Calculated properties

formula  space group  case  lab value  functional  remark  result
Pt4CuAgGa2  Cmmm  -  -  GGA-PBEsol  -  E_form -0.40 eV per atom
monoclinic aluminum orthoniobate  -  -  -  r²SCAN  without LO-TO splitting  highest phonon wavenumber at q = 0 (without LO–TO splitting) 935 cm^-1
rhombohedral barium metatitanate  -  uniaxially strained by +1% along [11-20]  unstrained BaTiO3 (P4mm): thermal conductivity 6.2 W/(m K) (300 K), thermal conductivity 2.6 W/(m K) (single crystal, along c, 295 K, frequency-domain thermoreflectance)  GGA-PBEsol  doubtful: two programs disagree under PBEsol  directionally averaged lattice thermal conductivity κ_L at 300 K 5.277 W m⁻¹ K⁻¹; c-axis lattice thermal conductivity at 300 K 5.097 W m⁻¹ K⁻¹; isotropic average of the lattice thermal conductivity tensor at 300 K in the absence of isotopic disorder 5.295 W m⁻¹ K⁻¹
Y2RuAl  P4/mmm  -  -  MACE-MPA-0 (machine-learned potential)  -  Hill-averaged shear modulus G_H 41.05 GPa; Hill Young's modulus E_H 105.9 GPa; elastic constant C11 144.2 GPa; elastic constant C12 51.47 GPa; elastic constant C13 67.77 GPa; elastic constant C33 98.73 GPa
MgCd3Te4  Pmm2  -  -  HSE  -  calculated E_g 1.92 eV
In3AlN2SbP  Cm  -  -  HSE  -  average DOS within approximately ±0.2 eV of the Fermi level 0.052 states/eV per atom
WO2 (tungsten(IV) oxide)  Fm-3m  +0.5% biaxial strain parallel to (001)  unstrained WO2 (P21/c): volume 11.09 Å³/atom (diffraction)  MS-B86bl  -  cell volume per atom 10.0 Å^3/atom
ZrCo2P2  P-3m1  at 1.5 GPa  -  r²SCAN  -  cell volume per atom 13.8 Å^3/atom
NiAs-type scandium monotelluride  -  uniaxially strained by -1% along [1-100]  -  HISS  -  calculated E_g 0.00 eV
In4GaAs4Sb  R3m  -  -  SevenNet-l3i5 (machine-learned potential)  -  lowest zone-centre optic mode frequency (negative when imaginary) 25.99 cm^-1
Sr2AuO2Br  R-3m  -  -  LDA (VWN)  -  calculated E_g (direct) 2.508 eV
Ti2InAl  P4/mmm  -  -  WC  -  average DOS within approximately ±0.2 eV of the Fermi level 0.848 states/eV per atom; average Fermi velocity 3.068 10⁵ m/s
BaLaSn2O6  Fm-3m  -  -  SevenNet-l3i5 (machine-learned potential)  -  cell volume per atom 14.8 Å^3/atom
Ag2HgGeSSe3  Cm  -0.5% biaxial strain in the (001) plane  -  r²SCAN  -  cell volume per atom 25.5 Å^3/atom
MgAcSnBr  R-3m  -  -  SevenNet-0+D3(BJ) (machine-learned potential)  -  cell volume per atom 31.5 Å^3/atom
Cs2BaCd2Se4  C2/m  -  -  BEEF-vdW  -  cell volume per atom 37.6 Å^3/atom
Ca3W2N6  I4/mmm  -1.2% biaxial strain parallel to (001)  -  MS1  -  calculated E_g 0.00 eV
LaPd2Ga3  P6/mmm  fixed LaCu2Ga3 cell  -  r²SCAN  -  mean nearest-neighbor separation 2.664 Å; mean Pd-site bond distance (CN = 6) 2.572 Å
cubic perovskite SrFeO3  Pm-3m  +3% biaxial strain in the (110) plane, other dimensions held  -  HSE  -  lowest zone-centre optic mode frequency (negative when imaginary) 120.5 cm^-1
TiPdAu2  Pmmn  -  -  vdW-DF-C09  -  average DOS within approximately ±0.2 eV of the Fermi level 0.647 states/eV per atom
HfZrInAl  P4mm  -  -  MS2  -  E_form -0.41 eV per atom
SrCaNI  P-6m2  -  -  PET-OMat-S (machine-learned potential)  -  cell volume per atom 25.3 Å^3/atom
Fr4Na4Te3Se  I4mm  -  -  HSE  -  length of lattice vector a 7.485 Å; cell length c 17.25 Å; theoretical density 4.969 g/cm³; mean nearest-neighbor separation 3.356 Å; minimum distance from Te to its nearest neighbors 3.163 Å; distance from tellurium to the furthest atom in its first coordination sphere 3.188 Å
AgCNS  Pnnm  -1.5% biaxial strain parallel to (001)  unstrained AgCNS (C2/c): highest zone-centre phonon 2150 cm⁻¹ (powder, Raman)  HSE  without LO-TO splitting  highest phonon wavenumber at q = 0 (without LO–TO splitting) 2252 cm^-1
LuO2  C2/m  -  -  HSE  -  calculated E_g (direct) 5.963 eV
CaB2TiO6  R-3c  -  -  HSE  -  theoretical density 3.238 g/cm³; mean nearest-neighbor separation 1.533 Å; length of lattice vector a 4.791 Å; cell length c 31.82 Å; mean Ti-site bond distance (CN = 6) 1.953 Å
B3Sb2P  Cmc2_1  -  -  GGA-PBEsol  -  calculated E_g 0.86 eV
MgGaBi  F-43m  -  -  GGA-PBEsol  -  bulk elastic modulus 41 GPa
CuGe2As3  Imm2  -  -  PBEsol+D3(BJ)  -  calculated E_g 0.00 eV
AlBNP  P3m1  -0.75% biaxial strain parallel to (0001)  -  PET-OMAD-S (machine-learned potential)  -  cell volume per atom 11.3 Å^3/atom
BaMgSe2O6  R-3  -  -  r²SCANh+SOC  -  calculated E_g 5.61 eV
elemental silicon-III  -  uniaxially strained by +1.2% along [111]  -  vdW-DF3-opt1  -  E(ε) − E(0) 1.276 meV/atom; stress along the uniaxial loading direction (positive for tension) 1.836 GPa